{"formula": "tetragonal Rb2NiO2", "sg": "I4/mmm, No. 139", "xc": "DFT (r2SCAN)", "volume per atom [Å³ per atom]": 22.6, "measured": "volume 22.82 Å³/atom (diffraction)"}
{"formula": "Rb2NaCeF6", "sg": "Fm-3m", "xc": "HSEsol", "volume per atom [Å³ per atom]": 18.3}